Formula	Space group	Functional	Atomic volume [A^3/atom]	experimental value
Cl2 Co2 O5 Sr3	Ccce	r²SCAN+U	15.5	Cl2 Co2 O5 Sr3 (I4/mmm): volume = 15.33 Å³/atom (diffraction)
C3 F1 Hf2 Ta3	P-3m1	r²SCAN+rVV10	13.2	-